Simulation summary

Crystal & Space group & Case & expt. & Functional & Remark & Volume [Å³ per atom] \\
\hline
AsCl$_2$Br & P1 & at 8 GPa & - & PET-OMat-S+D3(BJ) (machine-learned potential) & - & 21.9 \\
CaGaAlS$_4$ & P4/nbm & - & - & BLYP & - & 24.0 \\
NbPdZn$_2$ & P4/mmm & - & - & r²SCAN+SOC & - & 14.9 \\
Ca$_2$Pt$_3$Au & R-3m & - & - & AM05 & - & 18.8 \\
ordered In$_{0.6}$Ga$_{0.2}$Al$_{0.2}$Sb & R3m & - & - & PET-OMAD-S (machine-learned potential) & - & 32.2 \\
ordered Sn$_{0.5}$Si$_{0.5}$ & Cm & - & - & r²SCAN+D3(BJ) & - & 26.6 \\
TaRuNiCu & P-1 & - & - & r²SCAN+rVV10 & - & 13.1 \\
Ta$_3$VRh$_4$ & I4/mmm & - & - & hybrid DFT (HSE06) & - & 15.0 \\
WZ aluminium arsenide & - & at 4 GPa & AlAs (F-43m) at ambient pressure: volume = 22.67 Å³/atom (diffraction) & DFT (r2SCAN) & - & 21.8 \\
La$_2$PtGe$_3$ & Imm2 & - & - & HISS & - & 22.9 \\
HfSnGe$_2$O$_8$ & Cmmm & - & - & DFT (PBEsol) & - & 10.9 \\
Sr2Mg2SiGe & Pmc21 & - & - & DFT (PBEsol) & - & 24.9 \\
Sr$_2$Ir & Fm-3m & - & - & DFT (PBEsol) & - & 30.2 \\
ordered Cs$_{0.5}$Rb$_{2.5}$Au$_2$I & C2 & - & - & hybrid DFT (HSE06) & - & 48.9 \\
ordered PbS$_{0.5}$Se$_{0.5}$ & I4$_1$/amd & - & - & optB88-vdW & - & 29.6 \\
TaMoW$_2$ & Fm-3m & - & - & HISS & - & 16.1 \\
Co$_2$HfSi$_2$ & I4/mmm & - & - & DFT (PBEsol) & - & 13.0 \\
LuScB$_2$O$_6$ & R-3 & - & - & hybrid DFT (HSE06) & - & 10.7 \\
VSTe & P3m1 & - & - & HSE06+D3(BJ) & doubtful & 21.1 \\
PtAl$_6$Ge$_2$ & P-62m & - & - & DFT (r2SCAN) & - & 16.8 \\
KLiSnS$_2$ & C2/m & - & - & DFT (PBEsol) & - & 25.9 \\
Zn4SnGeO8 & F-43m & - & - & r²SCAN+rVV10 & - & 10.8 \\
ordered In$_{0.5}$AlGa$_{0.5}$NSb & Pm & - & - & PET-OMAD-S (machine-learned potential) & - & 19.4 \\
α-bismuth triselenide & - & - & volume = 28.38 Å³/atom (diffraction) & PET-OMAD-S+D3(BJ) (machine-learned potential) & - & 26.6 \\
Ga$_2$CO & I-42d & - & - & hybrid DFT (HSE06) & - & 12.2 \\
MgMoCl6 & R-3 & - & - & hybrid DFT (HSE06) & - & 23.4 \\
cadmium thiogallate (CdGa$_2$S$_4$) & - & - & volume = 22.37 Å³/atom (diffraction) & DFT (LDA) & - & 21.5 \\
VRuPtAu & Pmmm & - & - & OFR2 & doubtful & 14.6 \\
Sc$_3$Ni$_2$Zn & P4/mmm & -2.4% biaxial strain in the (100) plane & - & PET-OMat-S (machine-learned potential) & - & 16.4 \\
Sr3CaS4 & Pm-3m & - & - & DFT (PBEsol) & - & 25.6 \\
Ta4CuGa & I422 & - & - & DFT (r2SCAN) & - & 16.3 \\
B1 magnesium selenide & - & - & - & PET-OMat-S (machine-learned potential) & - & 20.9 \\